Calculated properties

With PBE, we obtain for hexagonal close-packed zirconium (+3% isotropic strain within the (10-10) plane) (remark: without LO-TO splitting) a highest-frequency Γ mode without LO–TO splitting of 122 cm^-1.
With PBE, we obtain for a nanosheet of tin(II) iodide (remark: without LO-TO splitting) a highest-frequency Γ mode without LO–TO splitting of 149 cm^-1.
With LDA, we obtain for ordered W<sub>0.25</sub>Mo<sub>0.75</sub>S<sub>2</sub> (P-6m2) (remark: without LO-TO splitting) a highest-frequency Γ mode without LO–TO splitting of 475 cm^-1.
With PBE, we obtain for CuAgO (F-43m) (remark: without LO-TO splitting) a highest-frequency Γ mode without LO–TO splitting of 110 cm^-1.
Calculations on full-Heusler NbFe<sub>2</sub>Al with SevenNet-0 (machine-learned potential) (remark: without LO-TO splitting) yield a highest-frequency Γ mode without LO–TO splitting of 304 cm^-1.
Calculations on TiOS (P3m1) with rev-vdW-DF2 (remark: without LO-TO splitting) yield a highest-frequency Γ mode without LO–TO splitting of 477 cm^-1.
Calculations on B<sub>3</sub>P<sub>2</sub>Sb (P3m1) with PBE (remark: without LO-TO splitting) yield a highest-frequency Γ mode without LO–TO splitting of 778 cm^-1.
With MACE-MPA-0 (machine-learned potential), we obtain for AgLiTa<sub>2</sub>S<sub>6</sub> (Cmmm) (remark: without LO-TO splitting) a highest-frequency Γ mode without LO–TO splitting of 390 cm^-1.
With PET-OMat-S (machine-learned potential), we obtain for Fe<sub>2</sub>WMoO<sub>8</sub> (P2) (remark: without LO-TO splitting) a highest-frequency Γ mode without LO–TO splitting of 838 cm^-1.
With PBE, we obtain for AlH3 (R-3c) (at 3 GPa) (remark: without LO-TO splitting) a highest-frequency Γ mode without LO–TO splitting of 1996 cm^-1.
Calculations on Ge3Si (P3m1) with PBEsol (remark: without LO-TO splitting) yield a highest-frequency Γ mode without LO–TO splitting of 396 cm^-1.
With PET-OMat-S (machine-learned potential), we obtain for NbW<sub>3</sub>Si<sub>8</sub> (Immm) (remark: without LO-TO splitting) a highest-frequency Γ mode without LO–TO splitting of 415 cm^-1.
With SevenNet-l3i5 (machine-learned potential), we obtain for inverse perovskite Ca<sub>3</sub>SnO ([001], [110] shear strain component = +4.5%) (remark: without LO-TO splitting) a highest-frequency Γ mode without LO–TO splitting of 284 cm^-1.
Calculations on ordered Cd<sub>0.5</sub>Zn<sub>0.5</sub>O (P-4m2) (+2.4% isotropic strain within the (001) plane) with PET-MAD-S 1.6 (machine-learned potential) (remark: without LO-TO splitting) yield a highest-frequency Γ mode without LO–TO splitting of 483 cm^-1.
Calculations on PbZn3SeSTe2 (Cm) with PET-OMat-S (machine-learned potential) (remark: without LO-TO splitting) yield a highest-frequency Γ mode without LO–TO splitting of 277 cm^-1.
With PET-OMat-S (machine-learned potential), we obtain for In<sub>2</sub>GaNSb<sub>2</sub> (P3m1) (remark: without LO-TO splitting) a highest-frequency Γ mode without LO–TO splitting of 470 cm^-1.
Calculations on Cd5HgTe6 (C2/m) with PBE (remark: without LO-TO splitting) yield a highest-frequency Γ mode without LO–TO splitting of 171 cm^-1.
As measured, unstrained MgSiO3 (R-3) has a highest zone-centre phonon of 802 cm⁻¹ (powder, 293 K, Raman spectroscopy). With rigid-ion Morse (force field), we obtain for akimotoite (magnesium metasilicate) (R-3) (+3% isotropic strain within the (0001) plane) (remark: without LO-TO splitting) a highest-frequency Γ mode without LO–TO splitting of 889 cm^-1.
Calculations on Sb2Se2Te (R-3m) (+3% biaxial strain in the (0001) plane, other dimensions held) with PBE+D3(BJ) (remark: without LO-TO splitting) yield a highest-frequency Γ mode without LO–TO splitting of 178 cm^-1.
Calculations on B20 RuGe (P213) with LDA (remark: without LO-TO splitting) yield a highest-frequency Γ mode without LO–TO splitting of 306 cm^-1.
With CHGNet 0.3.0 (machine-learned potential), we obtain for a nanosheet of ordered GeS<sub>0.5</sub>Se<sub>0.5</sub> (+1% uniaxial strain along the shortest lattice vector) (remark: doubtful: it relaxed to a cell whose proportions differ from the given one's by over 8%; without LO-TO splitting) a highest-frequency Γ mode without LO–TO splitting of 230 cm^-1.
Calculations on Ba<sub>2</sub>AgSb (Fm-3m) ([110], [001] shear strain component = +1.12%) with revPBE+D3(BJ) (remark: without LO-TO splitting) yield a highest-frequency Γ mode without LO–TO splitting of 107 cm^-1.
Calculations on Hg<sub>2</sub>ZnSe<sub>3</sub> (I-4m2) with PET-OMat-S+D3(BJ) (machine-learned potential) (remark: without LO-TO splitting) yield a highest-frequency Γ mode without LO–TO splitting of 199 cm^-1.
In the lab, Ga2O3 (C2/m) shows a highest zone-centre phonon of 767 cm⁻¹ (at room temperature, by Raman scattering, on a single crystal). With PBEsol, we obtain for gallium(III) oxide (R-3) (remark: without LO-TO splitting) a highest-frequency Γ mode without LO–TO splitting of 662 cm^-1.